How well do first-principles methods describe C4H9NO4S (Pc)?

Volume: lab: 9.66 Å³/atom (133 K, diffraction) | calculated: r²SCAN+D3(BJ) 9.267 Å³/atom; MACE-MPA-0+D3(BJ) (machine-learned potential) 9.731 Å³/atom; r²SCAN+D4 9.335 Å³/atom; r²SCAN+rVV10 9.17 Å³/atom; HSE06+D3 9.424 Å³/atom; rVV10 9.407 Å³/atom; SevenNet-l3i5+D3(BJ) (machine-learned potential) 9.539 Å³/atom